tetragonal ScH₂F (P4/mmm, #123), keeping the InH₂F lattice by PW91 -> calculated smallest direct gap 2.122 eV
Hg2ZnS2Se (P3m1), on the lattice of Cd2ZnS2Se by HSE06 -> calculated smallest direct gap 0.494 eV
tetragonal Sc₆ZnInC₂ (P4/mmm, #123) by PBEsol -> density of states within about 0.2 eV of the Fermi level 0.792 states/eV per atom
tetragonal yttrium niobate (P4̄m2, #115) by r²SCAN -> lattice constant a 3.571 Å, lattice constant c 5.395 Å, density 5.934 g/cm³, mean distance to the nearest neighbour 2.093 Å, shortest distance from Nb to its first shell of neighbours 2.016 Å, longest distance from Nb to its first shell of neighbours 2.016 Å; vs observed: YNbO4 (C2/c): density = 5.52 g/cm³
rhombohedral Cu₃TeS₃Cl (R3m, #160), (112̄0) plane strained biaxially by +1%, remaining dimensions unchanged by PBE (remark: doubtful) -> hole mass (harmonic mean over directions) 0.982 m_e
rock-salt MgSe (Fm-3m) by PET-OMat-S (machine-learned potential) -> volume 20.9 Å³/atom
trigonal ordered In₀.₅Al₀.₅As₀.₅Sb₀.₅ (P3m1, #156) by PET-OMat-S (machine-learned potential) -> bulk modulus 49 GPa
rock-salt NbC (Fm-3m) by SCAN -> volume 11.2 Å³/atom; vs observed: volume = 11.16 Å³/atom (diffraction)
trigonal ordered W₀.₅Mo₀.₅Se₀.₅Te₁.₅ (P3m1, #156), (0001) plane strained biaxially by +2.4% by rev-vdW-DF2 -> volume 25.2 Å³/atom
tetragonal ordered BaZr₀.₅Ti₀.₅O₃ (P4mm, #99), -2% [100] uniaxial strain by rigid-ion Morse (force field) (remark: doubtful) -> volume 13.6 Å³/atom
rock-salt calcium sulfide by LDA -> calculated smallest direct gap 2.981 eV; vs observed: smallest direct gap = 5.3 eV
cubic barium stannate by rigid-ion Morse (force field) -> longitudinal speed of sound in a polycrystal 6.206 km/s, transverse speed of sound in a polycrystal 3.581 km/s, elastic Debye temperature 490.6 K; vs observed: longitudinal speed of sound = 6.373 km/s (polycrystal, 95% dense, ultrasonic pulse-echo), transverse speed of sound = 3333 m/s (cubic perovskite), Debye temperature = 522 K (polycrystal, 95% dense, from elastic constants, ultrasonic pulse-echo sound speeds)
InB7N8 (Cmm2), at 8 GPa by rev-vdW-DF2 -> lattice constant a 5.298 Å, lattice constant b 11.36 Å, lattice constant c 4.554 Å, density 3.665 g/cm³, mean distance to the nearest neighbour 1.485 Å, shortest distance from In to its first shell of neighbours 1.857 Å
trigonal GeSi₂ (P3m1, #156), +2% strain along the [0001] axis, no transverse cell relaxation by LDA (VWN) -> calculated smallest direct gap 1.132 eV
2H-tungsten diselenide (P6₃/mmc, #194), +1% [112̄0] uniaxial strain by GFN1-xTB (tight binding) (remark: without LO-TO splitting) -> top optical phonon 309 cm-1; vs observed: unstrained WSe2 (P63/mmc): highest zone-centre phonon = 310 cm⁻¹ (resonant Raman scattering)
orthorhombic YMnAl₃ (Pnma, #62) by PBE -> volume 18.4 Å³/atom